Simulation summary

PET-OMAD-S (machine-learned potential) gives LaScPt2Zn [I-4m2] (+1.5% biaxial strain in the (001) plane) (remark: without LO-TO splitting) a highest optical phonon frequency at Γ of 234 1/cm.
PBEsol predicts that Hf₂TaC₃ [P3̄m1] has a lowest Γ-point phonon frequency excluding acoustic modes (imaginary reported as negative) of 106.0 1/cm.
r²SCAN predicts that AgNiP [P4/nmm] (on the lattice of MgNiP) has a density of states N(E) averaged over approximately E_F ± 0.2 eV of 0.672 states/eV per atom, a Drude plasma energy ħω_p averaged over directions of 5.614 eV, an intraband plasma frequency ω_p (E ∥ ab) of 5.988 eV, a free-carrier plasma energy in the c direction of 4.778 eV, a ⟨ρλ⟩ (orientational average) of 8.198 10⁻¹⁶ Ω m² and an in-plane ρλ product of 7.325 10⁻¹⁶ Ω m².
PBEsol predicts that Cu₂HgZrSe₂Te₂ [Fmm2] (+2% biaxial strain in the (100) plane) has a volume per atom of 26.8 Å³/atom.
DD-r2SCANH gives Na4GaI3Cl2 [Cm] a calculated E_gap of 5.33 eV.
HSEsol gives ZnTe [F-43m] (+4.5% shear strain between [001] and [110]) a calculated E_g^dir of 1.929 eV. Measurements on unstrained ZnTe (F-43m) find a band gap of 2.26 eV.
PBEsol gives BeCd₄S₅ [I4̄m2] a bulk modulus K of 66 GPa.
LDA predicts that GePb₂Te₃ [P3̄m1] (at 6 GPa) has a lowest Γ-point phonon frequency excluding acoustic modes (imaginary reported as negative) of 52.87 1/cm.
HSE06 predicts that Zr2MoWGe4Si4 [C222] has a volume per atom of 15.7 Å³/atom.
PBEsol predicts that magnesium boron nitride [P4/mmm] (-2% biaxial strain in the (001) plane) (remark: without LO-TO splitting) has a highest optical phonon frequency at Γ of 1759 1/cm.
GFN1-xTB (tight binding) predicts that Ga₃Al₂BAs₆ [P3m1] (+1.6% biaxial strain in the (0001) plane) has an E_strain of 4.666 meV/atom and an average of the two in-plane principal stresses (tension taken as positive) of 2.114 GPa.
GAM predicts that HfRu₂Ge [P4/mmm] (remark: without LO-TO splitting) has a highest optical phonon frequency at Γ of 251 1/cm.
r²SCAN gives AuInTe₄ [C2/m] a volume per atom of 30.2 Å³/atom.
PBEsol predicts that NbTiGe [I4/mmm] has an in-plane ρλ product of 10.73 10⁻¹⁶ Ω m², a ρ_0λ along c of 31.77 10⁻¹⁶ Ω m², a Poisson's ratio (Voigt–Reuss–Hill average) of 0.297, a longitudinal wave velocity of the polycrystalline aggregate of 6.104 km/s, a v_t (polycrystal) of 3.282 km/s and a Debye characteristic temperature from elastic data of 433.0 K.
PBEsol predicts that SnZnS2 [C2] has a formation energy of -0.52 eV/atom.
r²SCAN predicts that Na₂AgAuS₂ [P6̄m2] has a volume per atom of 20.6 Å³/atom.